[rVV10] CuDyGe (P63mc): volume per atom = 19.3 Å^3/atom
[DFT (PBEsol)] skutterudite Os4EuSb12: cell parameter a = 9.311 Å; vs measured: a = 9.319 Å (filled skutterudite)
[DFT (PBE)] CsCl-type AuEr: cell parameter a = 3.567 Å; vs measured: a = 3.527 Å (diffraction)
[hybrid DFT (HSE06)] Sc2Cu2Sr3O5S2 (I4/mmm): calculated Eg (direct) = 3.05 eV; vs measured: optical gap = 3.1 eV (polycrystal, direct, bulk sample)
[BEEF-vdW] Ag2KSbS4 (I-42m): calculated Eg (direct) = 1.31 eV
[r²SCAN+rVV10] C15 NbCo2 (Fd-3m): formation energy = -0.07 eV atom⁻¹; vs measured: formation enthalpy = -13.7 kcal/mol (298 K)
[r²SCANh] IrS2 (Pnma): calculated VBM–CBM gap = 1.23 eV; vs measured: optical gap = 0.9 eV (298 K)
[DFT (r2SCAN)] hcp zinc metal (P63/mmc) (remark: without LO-TO splitting): highest phonon wavenumber at q = 0 (without LO–TO splitting) = 151 cm^-1; vs measured: highest zone-centre phonon = 4.57 THz (hcp, 80 K, Γ3+ mode)
[AM05] body-centered tetragonal indium metal: shear modulus of a randomly oriented polycrystal = 8.82 GPa, E (polycrystalline average) = 24.8 GPa, isotropic Poisson ratio ν = 0.405, stiffness matrix element C11 = 66.5 GPa, stiffness matrix element C12 = 27.1 GPa, stiffness matrix element C13 = 38.6 GPa; vs measured: shear modulus = 3.73 GPa (face-centred tetragonal), Young's modulus = 10.7 GPa (298 K), Poisson's ratio = 0.45 (cast), C11 = 44.5 GPa (single crystal, 293 K), C12 = 40.1 GPa (body-centered tetragonal, single crystal, 298 K, adiabatic), C13 = 41.51 GPa (bct, single crystal, 300 K)
[r²SCAN+rVV10] corundum-type dititanium trioxide (R-3c): stiffness matrix element C33 = 323 GPa, stiffness matrix element C44 = 112 GPa, stiffness matrix element C66 = 98.5 GPa
[vdW-DF-cx] cubic SrTiO3 (Pm-3m): cell parameter a = 3.900 Å; vs measured: a = 3.901 Å (cubic perovskite, ceramic, 300 K, powder XRD)
[DD-r²SCANH with spin-orbit coupling] trigonal caesium bismuth bromide, on the r2SCAN+rVV10 structure: calculated Eg (direct) = 3.26 eV; vs measured: band gap = 2.54 eV (undoped)
[revTPSS] MgCs2Ge3Se8 (P212121): cell parameter a = 7.745 Å, lattice parameter b = 13.582 Å, unit-cell edge length c = 17.908 Å; vs measured: a = 7.663, b = 12.724, c = 17.772 Å (293 K, diffraction, on the paper's own axes)
[HSE06+D3] Ru2USi2 (I4/mmm): formation energy = -1.03 eV atom⁻¹
[hybrid DFT (HSE06)] rutile NiF2 (P42/mnm): volume per atom = 11.2 Å^3/atom; vs measured: volume = 11.11 Å³/atom (diffraction)
[vdW-DF2] rhombohedral bismuth iron oxide (remark: in its own antiferromagnetic order): magnetic moment = 0.00 μB per atom; vs measured: BiFeO3 (perovskite): saturation moment per atom = 0.01 μB (in a saturating field, 5 K, weak ferromagnetism of canted antiferromagnet, epitaxial film, SQUID magnetometry)
[RPBE] cubic perovskite caesium calcium chloride (Pm-3m): cell parameter a = 5.602 Å; vs measured: a = 5.396 Å (perovskite)
[hybrid DFT (HSE06)] calcium dicarbide (I4/mmm): cell parameter a = 3.880 Å, unit-cell edge length c = 6.384 Å; vs measured: a = 3.89, c = 6.38 Å
[PBE0] alpha-dicobalt silicide: volume per atom = 10.9 Å^3/atom; vs measured: volume = 10.89 Å³/atom (diffraction)
[r²SCAN0] Hf2SnC MAX phase (P63/mmc): B0 = 154 GPa; vs measured: bulk modulus = 169 GPa (211 MAX phase, hexagonal, powder, 300 K, high-pressure energy-dispersive XRD in DAC)
[r²SCANh] ilmenite cobalt titanium trioxide, on the r2SCAN+U structure: calculated Eg (direct) = 2.95 eV
[vdW-DF3-opt2] GdB6 (Pm-3m): stiffness matrix element C33 = 471 GPa, stiffness matrix element C44 = 52.5 GPa, stiffness matrix element C66 = 52.5 GPa; vs measured: C44 = 42 GPa (single crystal, 200 K, ultrasonic)
[revPBE+D3] zinc monoxide: formation energy = -1.33 eV atom⁻¹; vs measured: formation enthalpy = -348.3 kJ/mol (zincite, 298 K)
[HSEsol] Cd3Cs2Te4 (Ibam): volume per atom = 37.6 Å^3/atom; vs measured: volume = 37.08 Å³/atom (diffraction)